Computed values

We ran DFT (LDA) on CaV2As2 [P-3m1] (+0.75% biaxial strain in the (0001) plane) and found that its volume per atom is 18.6 Å³/atom. When GeSi11C2 [R3m] (-1.2% biaxial strain in the (0001) plane) is calculated with DFT-PBEsol, the volume per atom is 17.0 Å³/atom. We ran DFT-PBE on orthorhombic TiPtSi [Pnma] (-0.8% biaxial strain parallel to (001)) and found that its volume per atom is 14.8 Å³/atom. We ran PET-OMat-S (machine-learned potential) on orthorhombic distrontium cuprate (Sr2CuO3) [Immm] (-2.4% biaxial strain parallel to (001)) and found that its volume per atom is 14.4 Å³/atom. Experiment gives unstrained Sr2CuO3 (Immm) a volume of 14.54 Å³/atom (diffraction). We ran DFT-PBE on cubic Ge2C [Fd-3m] and found that its volume per atom is 15.1 Å³/atom. When monoclinic ordered Zn3Mo0.5W0.5N4 [Pm] is calculated with DFT-PBEsol, the volume per atom is 12.1 Å³/atom. When tetragonal ordered ZrGe0.5Si0.5O4 [I-4] is calculated with DFT (LDA), the volume per atom is 9.8 Å³/atom. When trigonal tin carbide (SnC) [P3m1] is calculated with DFT-PBEsol, the volume per atom is 16.3 Å³/atom.